DFT results

r2SCAN+U run on NiMn2F6 in No. 146 finished: mean atomic volume = 13 A^3/atom
r2SCAN+rVV10 run on Ca4SnTe5 in No. 139 finished: mean atomic volume = 32 A^3/atom
r2SCAN+rVV10 run on Sc3Te4 in No. 160 finished: mean atomic volume = 29 A^3/atom
r2SCAN run on In3S4 in No. 65 finished: mean atomic volume = 23 A^3/atom; vs measured: In3S4 (Fd-3m): volume = 22.02 Å³/atom (diffraction)
r2SCANh run on Cd8ZrTi7O24 in No. 146 finished: mean atomic volume = 11 A^3/atom
r2SCAN+rVV10 run on Bi2SbAsO8 in P-1 finished: mean atomic volume = 12 A^3/atom
r2SCAN run on Ni2Al3Si in No. 160 finished: mean atomic volume = 14 A^3/atom
r2SCAN run on MgNi2Sb in No. 225 finished: mean atomic volume = 14 A^3/atom; vs measured: volume = 13.84 Å³/atom (diffraction)
r2SCAN run on CoCu7Ga8Al8 in F-43m finished: mean atomic volume = 16 A^3/atom
r2SCAN+rVV10 run on PtTe3 in C2/m finished: mean atomic volume = 26 A^3/atom
r2SCAN run on YMg3Hf12C4N12 in R-3m finished: mean atomic volume = 12 A^3/atom
r2SCAN run on Sr3Eu3Mg2Si4O16 in No. 13 finished: mean atomic volume = 13 A^3/atom
r2SCAN run on Hf5N2 in C2/c finished: mean atomic volume = 16 A^3/atom
r2SCAN run on Tc2GaAlSi2 in P4mm finished: mean atomic volume = 13 A^3/atom
r2SCAN run on PbMg(TeO3)2 in No. 19 finished: mean atomic volume = 16 A^3/atom
r2SCAN run on Sc6OsCu5 in No. 71 finished: mean atomic volume = 17 A^3/atom
HSE06 run on Pd3Pt5Se8 in No. 47 finished: mean atomic volume = 22 A^3/atom
r2SCANh run on BaHfTe3 in No. 62 finished: mean atomic volume = 34 A^3/atom
r2SCAN run on Er4Al in No. 139 finished: mean atomic volume = 28 A^3/atom
r2SCAN run on LaTaO3(TeO3) in No. 33 finished: mean atomic volume = 14 A^3/atom
r2SCAN+rVV10 run on Mg5Zn(NO3)(OH)7F4 in P21 finished: mean atomic volume = 9 A^3/atom
PBEsol run on ScSe in P63/mmc finished: mean atomic volume = 20 A^3/atom; vs measured: ScSe (Fm-3m): volume = 20.09 Å³/atom (diffraction)
HSE06 run on YNb3O6 in R32 finished: mean atomic volume = 13 A^3/atom
r2SCAN run on AuSbS2 in P21/c finished: mean atomic volume = 27 A^3/atom
r2SCAN run on Co4AlB4 in No. 71 finished: mean atomic volume = 8 A^3/atom
r2SCAN run on monocalcium aluminate (CaAl2O4) in No. 82 finished: mean atomic volume = 14 A^3/atom; vs measured: CaAl2O4 (P21/c): volume = 12.76 Å³/atom (diffraction)
PBEsol run on La4Ti3O12 in No. 148 finished: mean atomic volume = 12 A^3/atom; vs measured: volume = 12.33 Å³/atom (diffraction)
r2SCAN+D3 run on Sr2ZnTaO6 in R-3 finished: mean atomic volume = 12 A^3/atom
r2SCAN run on Sr4TaO6 in No. 123 finished: mean atomic volume = 16 A^3/atom
rev-vdW-DF2 run on Si2CS2 in No. 119 finished: mean atomic volume = 16 A^3/atom
HSE06 run on Na2CaSiS4 in P21212 finished: mean atomic volume = 22 A^3/atom
r2SCAN+U run on manganese aluminate spinel in No. 227 finished: mean atomic volume = 10 A^3/atom